When RuCuBi2O6 [#146] (at 2 gigapascals) is calculated with PBEsol+SOC (remark: not the ground state; doubtful: the run may have ended in a false, metastable or unconverged electronic or spin state), the density of states within about 0.2 eV of the Fermi level is 0.775 states/eV per atom and the largest spin moment on one atom is 0.001 μB.

When ordered In0.8Ga0.2N [#12] is calculated with DFT (PBEsol), the computed band gap is 0.2 eV. In the lab, In0.8Ga0.2N (alloy, P63mc) shows a band gap of 0.98 eV (film, 10 K, photoluminescence).

When HfAg5 [#123] (under biaxial strain of +2% in the (001) plane) is calculated with r2SCAN meta-GGA (remark: doubtful), the energy relative to the unstrained cell is 3.413 meV/atom.

When Pd4CuGaAs [#123] is calculated with SevenNet-0 (machine-learned potential), the volume is 15 Å³/atom.

When A-La2O3 ((10-10)-plane biaxial strain: +2.4%, cell clamped out of plane) is calculated with DFT (PBEsol), the energy relative to the unstrained cell is 13.44 meV/atom and the mean in-plane stress, positive in tension is 5.620 GPa.

We ran HSE06 hybrid DFT on Ti2Co2NiAl [#10] and found that its density of states within about 0.4 eV of the Fermi level is 0.315 states/eV per atom.

When BaSm2O3 [#164] is calculated with r2SCAN-L, the net magnetic moment is 1.9 μB/atom.

We ran DFT-LDA on HfZrZnIn [#139] (remark: doubtful: it includes the strain energy of another functional's geometry) and found that its energy of mixing from Zr2ZnIn and Hf2ZnIn in the P4/mmm structure is -2.771 meV/atom.

When HfCu4Pt [#216] is calculated with r2SCAN meta-GGA (remark: without LO-TO splitting), the highest zone-center phonon frequency is 355 cm-1.

When KLiMgTe2 [I-4m2] is calculated with PET-OMAD-S (machine-learned potential), the lowest optical phonon at the zone centre (negative if imaginary) is 60.05 cm⁻¹, the mean lattice thermal conductivity at 300 K is 0.861 W/(m K), the lattice thermal conductivity across the c axis at 300 K is 1.061 W/(m K), the lattice thermal conductivity along the c axis at 300 K is 0.460 W/(m K) and the mean lattice thermal conductivity at 300 K with a single isotope of each element is 0.891 W/(m K).

We ran r2SCAN+SOC on GaAl3AsSb3 [#156] and found that its formation energy is -0.3 eV/atom.

When Gd3GaO6 [#8] is calculated with DFT (PBEsol), the net magnetic moment is 2.1 μB/atom.